DFT results

At the PBEsol level, AlInO3 [P6_3/mmc] shows a calculated band-gap energy of 2.30 eV.

At the PBEsol level, TiTaNbC3 [I4mm] (+0.8% biaxial strain in the (001) plane) shows an average volume per atom of 10.8 Å3/atom.

At the PBE level, WCoSi2 [P4/mmm] shows a calculated band-gap energy of 0.00 eV.

At the PBEsol level, Ni3IrRu4 [Fmm2] (-3% biaxial strain in the (010) plane) shows a cell length a of 5.106 Å, a b of 8.488 Å, a unit cell dimension c of 8.873 Å, a D_calc of 13.34 g/cm3, a ⟨dNN⟩ of 2.530 Å and a shortest Ir–neighbor distance in the first coordination shell of 2.547 Å.

At the HSE06 level, MoSeTe [P-6m2] (+0.5% biaxial strain in the (0001) plane) shows a calculated band-gap energy of 0.97 eV.

According to PET-OMat-S (machine-learned potential), Sc4CN3 [Pm-3m] has a lowest zone-centre optic mode frequency (negative when imaginary) of 235.2 cm⁻¹.

At the PET-OMAD-S+D3(BJ) (machine-learned potential) level, CdPSe3 [R-3] (+2% biaxial strain in the (0001) plane) shows an average volume per atom of 22.9 Å3/atom.

At the r²SCAN level, CsO [Fm-3m] (at 1 GPa) shows a density of states within about 0.2 eV of the Fermi energy of 2.307 states/eV per atom and a mean Fermi velocity ⟨vF⟩ of 2.241 10⁵ m/s.

According to GFN1-xTB (tight binding), ordered Sn0.0625Si0.4375Ge0.5 [P-4m2] (at 6 GPa) has an average volume per atom of 22.1 Å3/atom.

According to SevenNet-0 (machine-learned potential), ordered Cd0.2Zn0.8S [R3m] has a formation energy per atom of -0.76 eV/atom.

At the PBEsol level, Mo2W3Ta [Amm2] shows a calculated band-gap energy of 0.00 eV.

At the r²SCAN level, MnLaSi [P4/nmm] (spins ferromagnetic) shows a net magnetization of 0.62 μ_B/atom. In experiments on MnLaSi (PbFCl type, P4/nmm), the saturation moment per atom is 0.08 μB.

According to PBE, ZnAu2GeS4 [I-42m] has a formation energy per atom of -0.19 eV/atom.

At the PBE level, ordered HgSe0.4Te0.6 [C2] (+3% biaxial strain in the (001) plane, other dimensions held) shows a calculated band-gap energy of 0.00 eV.

According to MACE-MPA-0 (machine-learned potential), zinc-blende GaN [F-43m] has an average volume per atom of 11.7 Å3/atom. In the lab, GaN (P63mc) shows a volume of 11.52 Å³/atom (diffraction).

According to HSE06, CuNaSe [P4/nmm] (+1.2% uniaxial strain along [110]) has a calculated minimum direct energy gap of 1.267 eV.

According to PBE+D3(BJ), SnO2 [P3221] has an elastic stiffness c11 of 17.82 GPa, an elastic stiffness c12 of 15.13 GPa, an elastic stiffness c13 of 9.67 GPa, an elastic stiffness c33 of 42.50 GPa and an elastic stiffness c44 of 1.08 GPa.

At the MEAM (force field) level, SiC3 [R3m] (+1.5% biaxial strain in the (0001) plane) shows an average volume per atom of 7.4 Å3/atom.

At the PBE level, theta-Al2O3 [C2/m] (+1.5% uniaxial strain along [010]) shows a cell length a of 11.85 Å, a b of 2.985 Å, a unit cell dimension c of 5.674 Å, a D_calc of 3.480 g/cm3, a ⟨dNN⟩ of 1.804 Å and a shortest Al–neighbor distance in the first coordination shell of 1.772 Å. When Al2O3 (C2/m) is measured, a = 11.795, b = 2.91, c = 5.621 Å (powder, diffraction structure refinement, on the paper's own axes). When unstrained Al2O3 (θ, C2/m) is measured, the density is 3.56 g/cm³ (293 K).

According to r²SCAN, Zn2Hg2S3Se [P3m1] has an elastic stiffness c13 of 44.56 GPa, an elastic stiffness c33 of 120.1 GPa, an elastic stiffness c44 of 17.49 GPa, a ν_VRH of 0.350, a polycrystalline longitudinal sound velocity of 3.822 km s⁻¹ and an aggregate shear-wave velocity VS of 1.834 km s⁻¹.

At the LDA (VWN) level, GdLuO3 [P3m1] (on the lattice of LaGdO3) shows a maximum local spin moment of 6.887 Bohr magnetons.

At the PBE level, lautite (CuAsS) (+2% biaxial strain in the (001) plane, other dimensions held) shows a calculated band-gap energy of 0.00 eV.

According to PBE, GaAlIn4Sb6 [P3m1] (-2.4% biaxial strain in the (0001) plane) has a strain perpendicular to the (0001) plane of 1.371 %.

According to SCAN, CuTe [P63/mmc] has a calculated band-gap energy of 0.00 eV.

According to r²SCAN, GaBP2 [P-3m1] has a density of states within about 0.2 eV of the Fermi energy of 0.280 states/eV per atom.

According to r²SCAN+rVV10, Ir3Nb [Pm-3m] has a bulk modulus B0 of 346 GPa.

According to PBE+D3(BJ), Mo2W2Se3Te5 [Pm] (+0.5% uniaxial strain along [010]) has an average volume per atom of 22.7 Å3/atom.

According to PBE, rock-salt BaTe [Fm-3m] has a calculated band-gap energy of 1.65 eV.

According to rev-vdW-DF2, GeSb2S2Te2 [R3m] (at 4 GPa) has a relative volume variation of -7.550 %.

According to PET-OMat-S (machine-learned potential), CuMg3O4 [Pm-3m] (+1% biaxial strain in the (001) plane) has an E_strain of 1.575 meV atom⁻¹ and an average in-plane stress (σxx + σyy)/2 (tensile > 0) of 2.550 GPa.

At the PBEsol level, Sr2BiNbO6 [P4/mmm] shows a D_calc of 6.336 g/cm3, a ⟨dNN⟩ of 2.219 Å, a cell length a of 4.227 Å, a unit cell dimension c of 8.406 Å and a Bi-site bond length averaged over the 6 nearest neighbours of 2.174 Å.

At the PET-OMAD-S (machine-learned potential) level, Mg4HfN4 [P-43m] shows an average volume per atom of 13.0 Å3/atom.